First-principles data

KLaC2O6 (Cm), (010)-oriented surface, 5.2-Å-thick slab by PBE+D4 → CBM depth below vacuum 2.06 eV
Mg4CdO5 (Immm) by MACE-MPA-0 (machine-learned potential) → lowest zone-centre optic mode frequency (negative when imaginary) 99.23 cm⁻¹
HgZnSSe (R3m), neutral Se vacancy, 28-atom supercell, referenced to the pure elements by LDA (remark: doubtful: it includes the strain energy of another functional's geometry) → defect formation energy 2.59 eV
Sc3In2N5 (C2/m), Zr dopant on a Sc site (site 1 of 2), 1 out of 9 by LDA (remark: doubtful: it includes the strain energy of another functional's geometry) → substitutional energy 0.85 eV
PtCuGaAs (P3m1) by GGA-PBEsol → cell volume per atom 16.2 Å³ per atom
TiTaC (R3m), (11-20)-oriented surface, 6.2-Å-thick slab by GGA-PBE → work function Φ 2.85 eV
MgZn5O6 (P3m1), N dopant on an O site (site 2 of 6), 1 out of 18 by GGA-PBEsol (remark: doubtful) → net spin magnetic moment per cell 0.362 Bohr magnetons, max. atomic spin moment ms 0.104 Bohr magnetons
Co3Ni2Si10 (P-1), Fe dopant on a Ni site, 1 out of 4 by LDA → electronic density of states near the Fermi level (within about 0.4 eV) 0.281 states/eV per atom
Ag8SO3 (F-43m) by SevenNet-l3i5 (machine-learned potential) → cell volume per atom 21.0 Å³ per atom
InGaS2, neutral In vacancy in a sheet, calculated in a cell of 36 atoms by r2SCAN+D4 (remark: doubtful) → CBM depth below vacuum 6.39 eV
Ga4PAs3 (R3m), neutral interstitial Ga, 32-atom supercell, referenced to the pure elements by r²SCAN (remark: doubtful: it includes the strain energy of another functional's geometry) → defect formation energy 3.60 eV
Co2GeSi (P2_1), (100)-oriented surface, 8.9-Å-thick slab by GGA-PBEsol → ⟨dNN⟩ 2.311 Å, extent of the slab's atomic coordinates along the surface normal 7.654 Å, smallest interatomic separation 2.261 Å
CuRh2N2Cl2 (R3m), neutral Rh-on-Cu antisite defect (3-fold site), calculated in a cell of 28 atoms by GGA-PBEsol → mean radial displacement of the defect's first coordination shell (positive outward) 0.064 Å, maximum atomic displacement in the host lattice 0.246 Å
scheelite-type strontium tungsten oxide, (001)-oriented surface, 5.9-Å-thick slab by LDA → calculated lowest direct bandgap 4.324 eV
WSTe (R3m), sheet, 2 layers by LDA (remark: doubtful) → work function Φ 5.93 eV
TiSiC2 (P3m1), (11-20)-oriented surface, 8.0-Å-thick slab by GGA-PBE → ionization potential (IP) 4.40 eV
GaAl2AsSb2 (P3m1), Te dopant on a Sb site (next to 1 Al and 3 Ga), 1 out of 8 by GGA-PBE → cell length a 4.312 Å, unit-cell parameter c 10.51 Å, mean distance between the dopant and its 4 nearest neighbours 2.765 Å, relative change in mean atomic volume 1.276 %
CsCl-type RuSi (Pm-3m), P substituting for Si, 1 in 16 by GGA-PBEsol → cell length a 2.911 Å, mean distance between the dopant and its 8 nearest neighbours 2.509 Å, relative change in mean atomic volume -0.059 %
Te2Se (C2) by r2SCAN+D3(BJ) → cell volume per atom 31.5 Å³ per atom
Ge2SeS3 (C2) by GGA-PBE → electron effective mass 0.71 m_e
NbW (Pm-3m) by r²SCAN → electronic density of states near the Fermi level (within about 0.4 eV) 0.647 states/eV per atom, intraband plasma frequency ωp (isotropic average) 8.271 eV, bulk resistivity × MFP, directional mean 6.834 10⁻¹⁶ Ω m², ΔE_mix vs. Im-3m Nb and Im-3m W -6.422 meV atom⁻¹
tetragonal BiOBr (P4/nmm), neutral Br vacancy, 24-atom cell, from the pure elements by rVV10 → defect formation energy 3.20 eV
omeiite (OsAs2) (Pnnm), C substituting for As, 1 in 16 by GGA-PBEsol → calculated HOMO-LUMO gap 0.000 eV
Ta2AsP (Imm2), (010)-oriented surface, 5.1-Å-thick slab by PET-MAD-S 1.6 (machine-learned potential) → surface formation energy 2.76 J/m²
WMoS2Se2 (Cm), atomically thin sheet, 2-layer-thick film by optB88-vdW (remark: doubtful) → ionization potential (IP) 5.38 eV
CdTeMoO6 (P-42_1m), atomically thin sheet, 2-layer-thick film by GGA-PBE → CBM depth below vacuum 4.76 eV
Mo2SSe2Te (P2_1/m), neutral Te vacancy, 24-atom supercell, referenced to the pure elements by LDA (remark: doubtful: it includes the strain energy of another functional's geometry) → defect formation energy 2.50 eV
InCu3O2 (R-3m), (0001)-oriented surface, 13.0-Å-thick slab by PBE+D3 (remark: doubtful: it includes the strain energy of another functional's geometry) → surface formation energy 0.40 J/m²
Sn5ZnO6 (Pm), atomically thin sheet, 2-layer-thick film by HSE06@PBE → calculated lowest direct bandgap 2.267 eV
monoclinic zinc tungsten oxide, (001)-oriented surface, 10.0-Å-thick slab by GGA-PBE → ionization potential (IP) 7.74 eV
Hf2Ti2N4BrCl3 (Pm) by LDA (remark: doubtful) → electron effective mass 0.48 m_e
GaAl3N4 (P-43m), neutral interstitial H, calculated in a cell of 32 atoms by LDA → calculated largest energy gap near the Fermi level 3.119 eV, calculated HOMO-LUMO gap 0.000 eV [measured: GaAl3N4 (alloy, P63mc): band gap 5.2 eV (film, doped, 295 K, photoluminescence)]